Calculated properties

With r2SCAN meta-GGA, we obtain for CdMg3S3Te in R3m a cell volume per atom of 26 Å³ per atom.
With DFT (PBEsol), we obtain for trigonal B$_{4}$NP$_{2}$As in P3m1, #156 a cell volume per atom of 11 Å³ per atom.
Calculations on NaLaTi2O6 in P4/mmm with r2SCAN meta-GGA yield a computed VBM–CBM gap of 2.4 eV.
With r2SCAN meta-GGA, we obtain for rhombohedral La$_{4}$ZnAg$_{2}$In in R-3m, #166 an electronic DOS in a window of about ±0.2 eV centered on the Fermi energy of 1.019 states/eV per atom.
Calculations on rhombohedral Mg$_{4}$Ge$_{3}$Se$_{5}$Te$_{2}$ in R3m, #160 (under biaxial strain of -2% in the (0001) plane) with HSE06 hybrid DFT yield a cell volume per atom of 22 Å³ per atom.
With DFT (PBEsol), we obtain for alpha-boron a cell volume per atom of 7 Å³ per atom. When B (R-3m) is measured, the volume is 7.32 Å³/atom (diffraction).
With MACE-MPA-0+D3(BJ) (machine-learned potential), we obtain for monoclinic TaOBr$_{2}$I in C2/m, #12 an E$_{f}$ of -1.6 eV atom⁻¹.
Calculations on rhombohedral Ga$_{4}$B$_{3}$P$_{7}$ in R3, #146 with DFT (PBEsol) yield an E$_{f}$ of -0.3 eV atom⁻¹.
Calculations on rhombohedral Ga$_{4}$Al$_{3}$P$_{3}$Sb$_{4}$ in R3m, #160 (under biaxial strain of +1.6% in the (0001) plane) with r2SCAN-L yield a computed VBM–CBM gap of 0.0 eV.
Calculations on monoclinic TiZrVTe$_{6}$ in Cm, #8 with rVV10 yield an electronic DOS in a window of about ±0.2 eV centered on the Fermi energy of 0.620 states/eV per atom, a degree of spin polarisation around E$_{F}$ of 58.64 % and a largest single-site spin moment (m$_{max}$) of 1.585 μ_B.
Calculations on monoclinic IrPd$_{2}$NiSi$_{4}$ in Pm, #6 with SevenNet-l3i5 (machine-learned potential) yield an isotropic shear modulus μ (Hill approximation) of 41.55 GPa, an E$_{Hill}$ of 115.0 GPa, a VRH Poisson's ratio of 0.384, a polycrystalline longitudinal sound velocity of 5.136 km/s, a v$_{t}$ (polycrystal) of 2.228 km/s and a Debye temperature from elastic wave velocities of 308.8 K.
With r2SCAN meta-GGA, we obtain for rhombohedral BaGa$_{2}$P$_{2}$O$_{7}$ in R32, #155 (remark: doubtful: the cell's symmetry or starting geometry may have kept it from a lower structure) an E$_{f}$ of -2.2 eV atom⁻¹.
With DFT-LDA, we obtain for rhombohedral MnRh$_{3}$O$_{8}$ in R-3m, #166 a net magnetic moment μ of 0.2 μB/atom.
Calculations on orthorhombic RhCo$_{2}$Cu$_{2}$Al in Imm2, #44 with DFT (PBEsol) yield a net magnetic moment μ of 0.5 μB/atom.
Calculations on MoPt2 in Immm (at 4 GPa) with DFT-LDA yield an electronic DOS in a window of about ±0.2 eV centered on the Fermi energy of 0.597 states/eV per atom and an average v$_{F}$ of 5.469 10⁵ m/s.
With DFT-LDA, we obtain for K2NaP in P63/mmc a CBM effective mass of 0.12 m₀.